DFT results

PBE+D3 gives Ba2ZnWO6 in Fm-3m a cell volume per atom of 13.5 Å3/atom. Experiment gives Ba2ZnWO6 (Fm-3m) a volume of 13.37 Å³/atom (diffraction). r2SCAN+rVV10 predicts that LiF in Fm-3m has an a of 3.974 angstrom. In experiments on it, a = 4.026 Å. r2SCAN+D4 predicts that wurtzite copper hydride has a bulk modulus B_0 of 120 GPa. In the lab, it shows a bulk modulus of 72.5 GPa (298 K, DAC XRD compression). BLYP gives trigonal RbAg2SbS4 in P3221, no. 154 (remark: it relaxed far from the starting structure) an a of 6.885 angstrom and a c of 18.699 angstrom. Measurements on it find a = 6.63, c = 16.7 Å (crystal structure determination).